compound & space group & system & experiment & theory & remark & result \\
\hline
VReBr6 & P-31m, no. 162 & - & - & r²SCAN+U & - & formation energy from the elements -0.8 eV/atom \\
Ca3Ir4Si4 & I-43m, no. 217 & - & - & r2SCAN & - & ρ 8.14 g cm⁻³; energy relative to competing phases -23 meV/atom; cohesion energy 5.82 eV/atom; Fermi-level density of states 0.46 per eV per atom \\
CuNi3MnO5 & Cm, no. 8 & - & - & r²SCAN+U & - & ρ 6.44 g cm⁻³; energy relative to competing phases 75 meV/atom \\
NaCrCl2 & P2/c, no. 13 & - & - & r²SCAN+rVV10 & - & ρ 2.44 g cm⁻³; energy relative to competing phases 303 meV/atom; cohesion energy 3.19 eV/atom \\
CsAuHg & F-43m, no. 216 & - & - & PBE & - & average volume per atom 44 Å3/atom \\
Sr3Yb2F10 & I4/mmm, no. 139 & - & - & r2SCAN & - & magnetic moment per atom 0.0 μB per atom \\
RbSbO3 & Pm-3m, no. 221 & - & - & r²SCANh & - & ρ 6.61 g cm⁻³; energy relative to competing phases 155 meV/atom \\
cubic ZrO2 & - & - & volume 10.99 Å³/atom (diffraction) & PBE & - & average volume per atom 11 Å3/atom \\
YCuOSe & P4/nmm & - & optical gap 2.58 eV (tetragonal, powder, direct, diffuse reflection) & HSE06 & - & theoretical Eg^dir 2.51 eV \\
Al5S2Cl & P3m1, no. 156 & - & - & r²SCAN+rVV10 & - & ρ 2.28 g cm⁻³; energy relative to competing phases 388 meV/atom; cohesion energy 3.72 eV/atom; Fermi-level density of states 0.23 per eV per atom \\
Cs2SrBr2Cl2 & I4/mmm, no. 139 & - & - & r²SCAN+rVV10 & - & formation energy from the elements -2.4 eV/atom \\
LaLuSc2O6 & Pmn2_1, no. 31 & - & - & r2SCAN & - & ρ 6.57 g cm⁻³; cohesion energy 7.15 eV/atom \\
ArSi3O6 & R-3m & - & - & r2SCAN & - & average volume per atom 15 Å3/atom \\
LuFe2P2 & I4/mmm, no. 139 & - & - & r2SCAN & - & shear modulus G 130.7 GPa; Young's modulus E 316 GPa \\
Li4PtN2 & Immm & - & - & r2SCAN & - & formation energy from the elements -0.4 eV/atom \\
AgF2 & Pbca, no. 61 & - & volume 13.59 Å³/atom (diffraction) & HSE06 & - & average volume per atom 15 Å3/atom \\
RaMnO2 & C2/c & - & - & r²SCAN+U & - & formation energy from the elements -2.3 eV/atom \\
AlPO4 & P-42m & - & AlPO4 (phase not stated): formation enthalpy -1733 kJ/mol (298 K) & r2SCAN & - & formation energy from the elements -2.7 eV/atom \\
SrPtTe & F-43m, no. 216 & - & - & PBE & - & ρ 8.23 g cm⁻³; energy relative to competing phases 302 meV/atom; cohesion energy 4.08 eV/atom; Fermi-level density of states 0.04 per eV per atom \\
As2SeS2 & Pmn2_1, no. 31 & - & - & r²SCAN+rVV10 & - & average volume per atom 26 Å3/atom \\
CrVF5 & C2/c, no. 15 & - & - & r²SCAN+U & - & maximum spin polarization of the current over all directions 0.0 %; maximum altermagnetic spin splitting 0.00 eV; average AM spin splitting 0.000 eV; energy gain of the most stable altermagnetic configuration over the lowest non-altermagnetic one -6.5 meV per magnetic atom \\
TmPd2Sb & Fm-3m & - & - & r2SCAN & 4f moments left out & magnetic moment per atom 0.0 μB per atom \\
Na7Bi3O10 & C2, no. 5 & - & - & r2SCAN & - & ρ 5.85 g cm⁻³; energy relative to competing phases 15 meV/atom; cohesion energy 3.64 eV/atom \\
K2CaMgP2 & Ibam, no. 72 & - & - & HSEsol & - & average volume per atom 27 Å3/atom \\
Ca2MgP2 & Pmc2_1, no. 26 & - & - & r2SCAN & - & theoretical electronic band gap 1.6 eV \\
LiOCN & R3m & compare: mixture & - & PBE & - & PBE-optimized volume 11.39 Å3/atom; formation energy ΔEf at the Perdew–Burke–Ernzerhof level -0.980 eV/atom \\
MgIn2S4 & R-3m, no. 166 & - & MgIn2S4 (Fd-3m): volume 21.80 Å³/atom (diffraction) & HSE06 & - & average volume per atom 25 Å3/atom \\
LiCoSbO4 & C2/m, no. 12 & - & - & r2SCAN & - & largest local moment 2.47 μB; magnetic polarization J 0.00 T; FM stabilisation energy against the most favourable competing order -6 meV per magnetic atom \\
NaReO3 & P-1 & - & - & r2SCAN & - & ρ 6.76 g cm⁻³; energy relative to competing phases 129 meV/atom; cohesion energy 5.17 eV/atom \\
Hf6CoIn & P4mm, no. 99 & - & - & r2SCAN & - & average volume per atom 21 Å3/atom \\
TlMn3O6 & C2/m, no. 12 & - & - & r²SCAN+rVV10 & - & ρ 5.50 g cm⁻³; energy relative to competing phases 54 meV/atom; cohesion energy 4.86 eV/atom \\
CsBF4 & I4_1/amd, no. 141 & - & CsBF4 (Pnma): formation enthalpy -1888 kJ/mol (298.15 K, National Bureau of Standards critical evaluation of thermochemical measurements) & r²SCAN+rVV10 & - & formation energy from the elements -3.3 eV/atom \\